MgZnIn (11-20) (#187), 13.9 Å slab by HSE06 → calculated bandgap 0.00 eV
rhombohedral double perovskite Ba2BiTaO6, In_Bi, site fraction 1/4 by r2SCAN+D3(BJ)-ATM → calculated maximum bandgap in the neighbourhood of the Fermi energy 2.903 eV, calculated energy of the lowest unoccupied state relative to the highest occupied state 2.903 eV [expt.: Ba2BiTaO6 (R-3): band gap = 3.2 eV (film, 40 nm, optical absorption)]
Rh4Ni (Immm), (001) surface, 6.6 Å film by PBEsol → mean nearest-neighbour (NN) spacing 2.509 angstrom, slab thickness between the outermost nuclei 4.960 angstrom, shortest nearest-neighbor distance 2.480 angstrom
TaRhNiCu (100) (#119), 3.8 Å slab by HSE12s (remark: doubtful: it includes the strain energy of another functional's geometry) → specific surface energy 2.50 J m⁻²
Ba2Zn2PAsO (Cm) by PBEsol → ΔH_f -1.23 eV per atom
TiCu9In2 (C2/m), neutral Cu-on-In antisite, 36-atom cell by v2-sregTM → electronic DOS in a window of about ±0.4 eV centered on the Fermi energy 0.531 states/eV per atom
CuAu5Sn4 (110) (#79), 11.8 Å slab by BLYP → work function φ 3.81 eV
Al5InP2As3Sb (#25) by PET-OMAD-S (machine-learned potential) → bulk modulus K 66 GPa
WCrFeAl (F-43m) by HSE06 → electronic DOS in a window of about ±0.2 eV centered on the Fermi energy 0.535 states/eV per atom, spin polarization near the Fermi level -99.42 %, maximum spin magnetic moment on a single atom 1.972 μB
Ba2CuO3 (Immm), Pt substituting for Cu, 1 in 5 by r2SCAN → substitutional energy -0.30 eV
La4In2O (#139) by HSE06 (remark: doubtful: it includes the strain energy of another functional's geometry) → ΔH_f -1.19 eV per atom
V4WRu (100) (#65), 4.2 Å slab by HSE06 (remark: doubtful: it includes the strain energy of another functional's geometry) → specific surface energy 3.22 J m⁻²
ordered HfTa0.5Nb0.5C2 (#139), N_i^0, supercell of 32 atoms by rVV10 → electronic DOS in a window of about ±0.4 eV centered on the Fermi energy 0.279 states/eV per atom
Ca2Pd4Ga3Sb (#115), V_Pd^0 (site 2 of 3), supercell of 30 atoms by PBEsol → electronic DOS in a window of about ±0.4 eV centered on the Fermi energy 0.445 states/eV per atom
Y8GeTe3Se3 (#166), I_Te, site fraction 1/6 by MACE-MPA-0 (machine-learned potential) → substitutional energy 1.20 eV
Sr2RuGa6 (#147), In_Ga, site fraction 1/18 by r2SCAN → unit-cell parameter a 6.056 angstrom, cell length c 5.856 angstrom, avg. dopant–NN distance (3 neighbors) 2.795 angstrom, volume change per atom 1.708 %
TaNbGe (Pnma), (001) surface, 12.7 Å film by r2SCAN → mean nearest-neighbour (NN) spacing 2.626 angstrom, slab thickness between the outermost nuclei 11.05 angstrom, shortest nearest-neighbor distance 2.598 angstrom
PbSn2ZnSe2S2 (#1) by BEEF-vdW → calculated bandgap 0.76 eV
Ca2BiF (100) (#129), 11.6 Å slab by r2SCAN → electron affinity (EA) 2.15 eV
Pd5Se (#12) by PBEsol (remark: without LO-TO splitting) → maximum zone-center phonon frequency (no LO-TO splitting) 219 cm^-1
Zr4H3F (I-42m) by SevenNet-0 (machine-learned potential) (remark: doubtful: the cell and its end members may not have kept one structure) → E_mix (ref. ZrH and ZrF, both P42/mmc) 30.44 meV per atom
HfVS2Se2 (Cm), neutral Se vacancy (next to 1 Hf and 2 V), 36-atom cell by r2SCAN+D3(BJ) → mean outward displacement of first-shell atoms from the defect site 0.344 angstrom, maximum host-atom displacement Δr_max 0.379 angstrom
CuTi2Bi3 (P-4m2), neutral Bi-on-Ti antisite, 24-atom cell by r2SCAN → mean outward displacement of first-shell atoms from the defect site 0.213 angstrom, maximum host-atom displacement Δr_max 0.354 angstrom
VMo4 (001) (#12), 8.0 Å slab by HSE03 (remark: doubtful: it includes the strain energy of another functional's geometry) → specific surface energy 3.47 J m⁻²